Calculations on tetragonal Ru3Zr5 [P4/mmm] with MACE-MPA-0 (machine-learned potential) yield a C44 of 51.16 GPa, a Poisson's ratio (Voigt–Reuss–Hill average) of 0.342, a polycrystalline P-wave velocity of 5.364 km s⁻¹, a polycrystalline transverse sound velocity of 2.627 km s⁻¹ and a θD^el of 330.3 K.
In the lab, unstrained SrTiO3 (Pm-3m) shows a volume of 11.91 Å³/atom (diffraction). With r²SCAN, we obtain for SrTiO3 [P21/m] (-1.5% uniaxial strain along [001]) a volume per atom of 16 A^3/atom.
Calculations on trigonal Cu2HfSc2 [P-3m1] with PET-MAD-S 1.6 (machine-learned potential) yield a volume per atom of 19 A^3/atom.
With HSEsol+SOC, we obtain for rhombohedral ZrScP2 [R-3m] a density of states within about 0.2 eV of the Fermi energy of 0.331 states/eV per atom and an average band velocity magnitude at EF of 7.273 10⁵ m/s.